LDA predicts that the rhombohedral PtNi₂Si₄ (112̄0) surface [R3̄m] (d_slab = 3.7 Å) (remark: doubtful) has a density of electronic states g(E) within roughly 0.2 eV on either side of the Fermi level of 0.662 states/eV per atom.
GGA-PBEsol predicts that the tetragonal Sc₂HfGe₂ (100) surface [P4/mbm] (d_slab = 10.7 Å) has a surface energy per unit area of 2.01 J/m2.
GGA-PBEsol gives a neutral Ge vacancy (3-fold site) in Pt3Pd3Ge2Si [P3] (27-atom cell, from the pure elements) a formation energy E_f of 2.86 eV.
GGA-PBEsol predicts that a neutral Al-on-Ge antisite (site 2 of 2) in Fe2AlGe [Pm-3m] (32-atom cell, from the pure elements) has a formation energy E_f of -0.51 eV.
r²SCAN gives hexagonal PtTe [P6₃/mmc] a mean atomic volume of 21.9 Å3/atom. In experiments on it, the volume is 19.93 Å³/atom (diffraction).
r2SCAN+rVV10 predicts that the (010) surface of In3Al2NP4 [Cm] (5.9 Å film) has a surface energy per unit area of 1.04 J/m2.
HSE predicts that a neutral Co-on-Al antisite in tetragonal Co₃Ga₂Al [P4/mmm] (24-atom simulation cell) has a density of electronic states g(E) within roughly 0.4 eV on either side of the Fermi level of 0.330 states/eV per atom, a spin polarization P close to the Fermi level of -10.48 %, a net magnetic moment of the simulation cell (spin only) of 12.3 μB and a max. atomic spin moment ms of 2.317 μB.
r²SCAN gives the orthorhombic Mg₅MnPt₆ (001) surface [Immm] (d_slab = 12.4 Å) a work function φ of 4.09 eV.
GGA-PBEsol gives tetragonal Ti₂V₂N [P4/mmm] a K0 of 204 GPa.
GGA-PBEsol predicts that tetragonal BeAg₂SiSe₄ [I4̄] has an elastic stiffness constant C33 of 75.80 GPa, an elastic stiffness constant C44 of 21.17 GPa, a ν_VRH of 0.362, a longitudinal wave speed cL in a polycrystal of 4.134 km s⁻¹, a transverse elastic wave velocity in the polycrystal of 1.923 km s⁻¹ and an elastic Debye temperature θD of 230.9 K.
r²SCAN predicts that the tetragonal LaPd₇As₂ (100) surface [I4/mmm] (d_slab = 4.1 Å) has a surface energy per unit area of 1.15 J/m2.
r²SCAN predicts that monoclinic NiGeP₃ [Cc] has a ΔEf of -0.22 eV/atom.
HSE03 gives the tetragonal Zr₄TiN₅ (110) surface [I4/m] (d_slab = 15.1 Å) a calculated band gap of 0.00 eV.
HSE gives tetragonal YTi₂Co₂ [I4/mmm] (remark: doubtful: it includes the strain energy of another functional's geometry) a ΔEf of -0.03 eV/atom.
GGA-PBEsol gives the (001) surface of Ni5SnAs2 [Immm] (11.1 Å film) a density of electronic states g(E) within roughly 0.2 eV on either side of the Fermi level of 0.647 states/eV per atom.
WC predicts that tetragonal MoWO₆ [P4mm] (remark: doubtful: the cell and its end members may not have kept one structure) has an enthalpy of mixing ΔH_mix from the P4/nmm end members WO₃ and MoO₃ of 2.887 meV per atom.
HSE predicts that the (100) surface of YPd2Zn4 [P42/mnm] (3.7 Å film) has a calculated band gap of 0.00 eV.
r²SCAN gives the orthorhombic Au₂Al (010) surface [Cmc2₁] (d_slab = 13.3 Å) a density of electronic states g(E) within roughly 0.2 eV on either side of the Fermi level of 0.255 states/eV per atom.
r²SCAN gives the orthorhombic TaRh₂ (001) surface [Pnma] (d_slab = 8.2 Å) a density of electronic states g(E) within roughly 0.2 eV on either side of the Fermi level of 0.542 states/eV per atom.
GGA-PBEsol predicts that orthorhombic V₆Cr₄MoIn [Immm] has a longitudinal wave speed cL in a polycrystal of 6.195 km s⁻¹, a transverse elastic wave velocity in the polycrystal of 2.838 km s⁻¹ and an elastic Debye temperature θD of 404.3 K.
GGA-PBEsol gives a Mg-for-Si substitution in B27 titanium monosilicide (doped with 25% magnesium) a density of electronic states g(E) within roughly 0.4 eV on either side of the Fermi level of 0.682 states/eV per atom.
r²SCAN predicts that the (10-10) surface of Pd2Sn [P-62m] (12.8 Å film) has a work function φ of 4.62 eV.
r²SCAN gives orthorhombic Ta₄NbPt [Amm2] a mean interatomic distance between tantalum and its 8 nearest neighbouring atoms of 2.829 Å.
LDA predicts that the (10-10) surface of HfZrSn [P-62m] (20.0 Å film) (remark: doubtful: it includes the strain energy of another functional's geometry) has a surface energy per unit area of 2.06 J/m2.